DFT results

Crystal	Symmetry	experiment	Functional	V/N [Å3/atom]
WMoN	P2/m	-	MACE-MPA-0 (machine-learned potential)	11.9
zinc-blende ZnO	-	ZnO (P63mc): volume 11.90 Å³/atom (293 K, diffraction)	SevenNet-0 (machine-learned potential)	12.4
TaTi2C3	Immm	-	PET-MAD-S 1.6 (machine-learned potential)	10.5
ordered In0.5Ga0.5S	Pmn21	-	r2SCAN	23.0
HfO2	Pca21	HfO2 (P21/c): volume 11.53 Å³/atom (diffraction)	MACE-MPA-0 (machine-learned potential)	11.2
Bi2P2Te3	C2/m	-	SevenNet-l3i5 (machine-learned potential)	28.7
face-centered cubic Mg	-	Mg (P63/mmc): volume 23.24 Å³/atom (diffraction)	PBEsol	22.7
CoPd	C2/m	-	PBE	13.3
wurtzite HgS	P63mc	HgS (F-43m): volume 25.05 Å³/atom (diffraction)	PET-OMat-S (machine-learned potential)	27.0
cubic antiperovskite Ba3NBi	-	-	PBE+D4	34.8
TiMo4	I4/m	-	PBE	15.7
Au3Al2GaTe6	Cm	-	PBEsol	30.2
HfZrO4	Pmmn	-	MACE-MPA-0 (machine-learned potential)	11.5
Cd12S10TeSe	P1	-	r2SCAN	26.5
2H-NbS2	-	-	rev-vdW-DF2	19.3
PdNi	P-6m2	-	PBE	13.4